In3P2As (C222) was studied in HSE06 hybrid DFT, where its V/N equals 27 Å3/atom.
Experiment gives Cs2LiGaF6 (P-3m1) a volume of 17.20 Å³/atom (diffraction). cubic Cs2LiGaF6 (Fm-3m) was studied in SevenNet-0 (machine-learned potential), where its V/N equals 16 Å3/atom.
Within r2SCAN meta-GGA, orthorhombic TiNiGe (Pnma) ((001) plane strained biaxially by -0.75%) is found to have a V/N of 14 Å3/atom.
Within PET-MAD-S 1.6 (machine-learned potential), orthorhombic Ca2PdNiZn (Imm2) is found to have a V/N of 20 Å3/atom.